cubic lanthanum telluride La3Te4 [I-43d]
functional: HSE06 hybrid DFT
volume: 32.1 Å³/atom
expt.: volume = 31.79 Å³/atom (diffraction)

Li3NiCoMnO6 [C2]
functional: DFT (PBE)
volume: 8.6 Å³/atom